Crystal & Symmetry & System & Theory & Remark & Result & lab value \\
\hline
ScSi & Pnma, no. 62 & - & r2SCAN & - & calculated VBM–CBM gap 0.0 eV & ScSi (Cmcm): band gap 0 eV (metallic, no gap) \\
SnNI & P4/nmm, no. 129 & keeping the CeNI lattice & rVV10 & - & D(E) averaged from about 0.2 eV below to about 0.2 eV above EF 0.870 states/eV per atom & - \\
Mg₃Hf₂ & R3̄m, no. 166 & - & LDA & - & volume per atom 21 Å³ per atom & - \\
AgAsCO & P2₁/m, no. 11 & - & rVV10 & - & lowest q = 0 optical phonon frequency ν_opt (minus sign if imaginary) 30.43 1/cm & - \\
LaNi2P2 & I4/mmm & - & r2SCAN & - & basal-plane resistivity due to electron-phonon scattering at room temperature 38.58 micro-ohm cm; phonon contribution to the c-axis resistivity at room temperature 24.24 micro-ohm cm; electron-phonon coupling strength λ 0.449; 300 K electron mean free path 5.735 nm & resistivity 152 μΩ cm (polycrystal, 300 K, four-probe ac) \\
NaC₂O₂ & C2/m, no. 12 & - & PBEsol & - & lattice parameter a 12.37 Å; lattice parameter b 6.237 Å; c 3.436 Å; crystallographic density Dx 2.039 g/cc; ⟨dNN⟩ 1.484 Å; conventional-cell β 103.9 ° & - \\
Na₂MgGeTe₄ & I4̄, no. 82 & - & PBEsol & doubtful: the cell is unstable against strain in DFT & c11 41.39 GPa; c12 18.33 GPa; c13 17.72 GPa; c33 13.38 GPa; c44 7.12 GPa & - \\
CsRbK₂ZnAs₂ & R3m, no. 160 & - & HSE06 & - & E_f -0.5 eV/atom & - \\
KTe & Pbam, no. 55 & - & r2SCAN+D3(BJ) & - & volume per atom 35 Å³ per atom & KTe (P63/mmc): volume 42.70 Å³/atom (diffraction) \\
TaMoSi2C4 & P3m1 & at 4 GPa & PET-OMAD-S (machine-learned potential) & without LO-TO splitting & highest phonon wavenumber at q = 0 (without LO–TO splitting) 785 1/cm & - \\
K₅AuCl₄ & C2/m, no. 12 & - & r2SCAN & without LO-TO splitting & highest phonon wavenumber at q = 0 (without LO–TO splitting) 162 1/cm & - \\
ordered Rb₀.₅K₁.₅S & P4̄m2, no. 115 & - & MACE-MPA-0 (machine-learned potential) & without LO-TO splitting & highest phonon wavenumber at q = 0 (without LO–TO splitting) 169 1/cm & - \\